First-principles data

HSE06 predicts that Sn2Ge5Se7 [R-3m] (+1.5% biaxial strain in the (0001) plane) has a theoretical band gap of 0.00 eV.

r2SCAN+rVV10+SOC predicts that HfTaTeSSe2 [Pm] has a density of states within about 0.4 eV of the Fermi level of 0.434 states/eV per atom.

PBEsol gives Hf6VSb2 (hafnium vanadium antimonide) [P-62m] (+5.4% shear deformation between [1-100] and [0001]) a theoretical band gap of 0.00 eV.

MS0 predicts that ordered Hg0.5Zn0.5Se [Ima2] (remark: doubtful: it includes the strain energy of another functional's geometry) has a formation energy of -0.43 eV per atom.

PBEsol gives Cu3AgAl4O8 [R-3m] an elastic constant C33 of 556.1 GPa, an elastic constant C44 of 34.99 GPa, a Poisson's ratio (Hill average) of 0.308, a longitudinal speed of sound in a polycrystal of 7.201 km/s, a transverse speed of sound in a polycrystal of 3.791 km/s and an elastic Debye temperature of 582.6 K.

r2SCAN gives C49 zirconium disilicide (+0.75% uniaxial strain parallel to [100]) a longest distance from Zr to its first shell of neighbours of 2.987 Å and a mean transverse strain of -0.201 %.

TPSS gives ordered Sr2NBr0.5I0.5 [R-3m] (remark: doubtful: it includes the strain energy of another functional's geometry) a formation energy of -1.29 eV per atom.

PBEsol predicts that NbVO5 (niobium vanadium oxide) [P4/nmm] has a formation energy of -2.56 eV per atom.

rev-vdW-DF2 gives magnesium carbodiimide (MgCN2) [R-3m] (-3% uniaxial strain parallel to [0001]) a theoretical smallest direct gap of 4.406 eV.

r2SCAN0 gives wurtzite InAs [P63mc] a theoretical smallest direct gap of 1.470 eV. In the lab, InAs (wurtzite, P63mc) shows a band gap of 0.44 eV (nanostructure, 300 K, polarized photocurrent spectroscopy).

PET-OMAD-S (machine-learned potential) gives chalcopyrite cadmium silicon diarsenide [I-42d] (-1% uniaxial strain parallel to [001]) an energy relative to the unstrained cell of 0.360 meV/atom and a uniaxial stress, positive in tension of -0.492 GPa.

HSE12s predicts that Na2OsCl6 (sodium osmium chloride) [R-3] has a largest spin moment on one atom of 1.690 μB.

r2SCAN+rVV10 predicts that ZrPt2Se5Te [Cm] has a lattice constant a of 6.371 Å, a lattice constant b of 11.10 Å, a lattice constant c of 6.530 Å, a density of 7.587 g/cm³, a mean distance to the nearest neighbour of 2.549 Å and a β of the conventional cell of 107.9 °.

r2SCAN+D3(BJ) predicts that C6H3I2NSe3 [P-1] (-1.5% uniaxial strain along [010]) has a volume of 18.1 Å³ per atom.

HSE06 predicts that MgCu2F8 (magnesium copper fluoride) [I422] has a lattice constant a of 5.210 Å, a lattice constant c of 9.540 Å, a density of 3.891 g/cm³ and a mean distance to the nearest neighbour of 1.796 Å.

LDA gives the La-Mn-Sn compound LaMn2Sn2 [I4/mmm] (remark: not the ground state) a density of states within about 0.2 eV of the Fermi level of 1.213 states/eV per atom, a spin polarisation near the Fermi level of -27.54 %, a largest spin moment on one atom of 3.027 μB, a magnetocrystalline anisotropy (positive for an easy axis) of 0.121 meV/atom, a magnetocrystalline anisotropy per volume (positive for an easy axis) of 0.865 MJ/m³ and an orbital moment of the most magnetic element of 0.038 μB.

vdW-DF predicts that ordered PbHgS1.5Te0.5 [R3m] (remark: doubtful: it includes the strain energy of another functional's geometry) has a formation energy of -0.35 eV per atom.

SevenNet-l3i5+D3(BJ) (machine-learned potential) gives ThOI2 [R3m] a formation energy of -2.50 eV per atom. Experimentally, ThOI2 (phase not stated) has a formation enthalpy of -228.2 kcal/mol (298 K).

DD-PBE0 predicts that chalcopyrite magnesium silicon diphosphide (+0.5% uniaxial strain parallel to [100]) has a theoretical band gap of 1.89 eV. As measured, unstrained MgSiP2 (chalcopyrite, I-42d) has a band gap of 2.03 eV.

PBEsol gives CuAu-type In0.5Ga0.5As a shear modulus (Hill average) of 32.72 GPa, a Young's modulus (Hill average) of 83.38 GPa, an elastic constant C11 of 110.3 GPa, an elastic constant C12 of 26.20 GPa, an elastic constant C13 of 46.85 GPa and an elastic constant C33 of 92.76 GPa.

rVV10 predicts that ScSb5Te9 [P3m1] has a formation energy of -0.29 eV per atom.

r2SCAN predicts that Ag2HgSiSSe3 [Cm] has a volume of 24.8 Å³ per atom.

HSE06 predicts that La3Au2 [P4/mbm] has a formation energy of -0.65 eV per atom.

LDA predicts that KTi2PbO6 (potassium titanium lead oxide) [C2/c] (remark: doubtful: it includes the strain energy of another functional's geometry) has a formation energy of -2.67 eV per atom.

SCAN gives InGaS3 (indium gallium sulfide) [P61] (4.5 GPa) a hole mass (harmonic mean over directions) of 1.586 m_e.

PBEsol gives ordered TiSi0.5Ge0.5O4 [I-4m2] a volume of 10.1 Å³ per atom.

HSE06 gives Pd2AuTe6 (palladium gold telluride) [P-31m] (P-31m ordered phase, 33% dissimilar pairs) a density of states within about 0.4 eV of the Fermi level of 0.450 states/eV per atom.

PBEsol gives PdNi2 [P-3m1] (+1.5% biaxial strain in the (0001) plane) (remark: doubtful) a net magnetic moment of 0.56 μB per atom.

PET-OMat-S (machine-learned potential) gives the Y-Ru-Zn compound YRu2Zn3 [P6/mmm] a volume of 16.9 Å³ per atom.

r2SCAN predicts that AuGaS2 (gold gallium sulfide) [I-42d] has a mean electron effective mass of 0.08 electron masses.

DD-PBE0 gives TiSnO4 (titanium tin oxide) [I-4m2] a theoretical band gap of 4.15 eV.

PET-OMAD-S+D3(BJ) (machine-learned potential) predicts that Ag2ZnSiSe2Te2 [C2] has a formation energy of -0.12 eV per atom.